Simulation summary

CaHfAg7Hg3 (Pm, no. 6)
functional: DFT (PBE)
volume: 20 Å³ per atom

ordered Zr0.25Ti0.75Si0.75Ge0.25 (Pm, no. 6), -2.4% isotropic strain within the (001) plane
functional: MACE-MPA-0 (machine-learned potential)
volume: 15 Å³ per atom

VTiCN (P4/mmm, no. 123), uniaxially strained by -1% along [001]
functional: DFT-LDA
volume: 9 Å³ per atom

AlCu (P-6m2, no. 187), uniaxially strained by -1% along [1-100]
functional: MACE-MPA-0 (machine-learned potential)
volume: 13 Å³ per atom
expt.: unstrained AlCu (C2/m): volume = 14.03 Å³/atom (diffraction)

Hg3Mg3SeTe5 (P3m1)
functional: DFT-LDA
volume: 32 Å³ per atom

ordered Ga0.5Al0.5NO4 (C2, no. 5), -0.8% isotropic strain within the (001) plane
functional: SevenNet-0 (machine-learned potential)
volume: 11 Å³ per atom

ordered Sc0.5In0.5N (Pmn21, no. 31), uniaxially strained by +0.8% along [001]
functional: r2SCAN+D3(BJ)
volume: 15 Å³ per atom

ordered Zr0.5Ti0.5N (P-6m2, no. 187), initial structure: P3m1
functional: DFT (PBE)
volume: 11 Å³ per atom

Zr6CN3 (R3, no. 146), uniaxially strained by +0.75% along [0001]
functional: PET-OMAD-S (machine-learned potential)
volume: 14 Å³ per atom

NiFe (R-3m, no. 166), +0.8% isotropic strain within the (0001) plane
functional: DFT (PBE)
volume: 11 Å³ per atom
expt.: unstrained NiFe (P4/mmm): volume = 11.49 Å³/atom (diffraction)

K2LiSb (Cmcm, no. 63)
functional: DFT (PBE)
volume: 36 Å³ per atom

anatase-type ZrO2
functional: DFT (PBE)
volume: 15 Å³ per atom
expt.: ZrO2 (P21/c): volume = 11.74 Å³/atom (diffraction)

PtS2 (P63/mmc, no. 194)
functional: DFT-LDA
volume: 17 Å³ per atom
expt.: PtS2 (P-3m1): volume = 18.26 Å³/atom (diffraction)

Ba2LiScO4 (P4/mmm, no. 123), +1% isotropic strain within the (001) plane
functional: rigid-ion Morse (force field)
volume: 18 Å³ per atom

Ag3Cu2NiSn2 (R3m, no. 160), at 12 gigapascals
functional: DFT-LDA
volume: 14 Å³ per atom

As3Sb (Pm, no. 6), uniaxially strained by +0.8% along [001]
functional: PET-OMat-S (machine-learned potential)
volume: 25 Å³ per atom

Ni2In-type Rb2S (P63/mmc)
functional: MACE-MPA-0 (machine-learned potential)
volume: 34 Å³ per atom
expt.: Rb2S (Fm-3m): volume = 37.31 Å³/atom (diffraction)

SiO2 (Ima2), +0.5% biaxial strain in the (001) plane
functional: PBE+D3
volume: 18 Å³ per atom
expt.: unstrained SiO2 (P3221): volume = 12.56 Å³/atom (diffraction)

ordered W0.5Mo0.5Ru3 (P-6m2, no. 187), uniaxially strained by +1% along [0001]
functional: DFT (PBE)
volume: 14 Å³ per atom

AlGa3P4 (P-43m)
functional: DFT (PBEsol)
volume: 20 Å³ per atom

K2CuAs (Cmcm, no. 63), -1.5% isotropic strain within the (001) plane
functional: DFT (PBE)
volume: 28 Å³ per atom

ordered Mg0.5Hg1.5GeSe4 (C2, no. 5)
functional: DFT (PBE)
volume: 28 Å³ per atom

BaSrZr2O6 (Imm2), +2.4% uniaxial strain along [001]
functional: r2SCAN meta-GGA
volume: 15 Å³ per atom

ordered Si0.75Sn0.25 (Fm-3m, no. 225)
functional: DFT (PBEsol)
volume: 18 Å³ per atom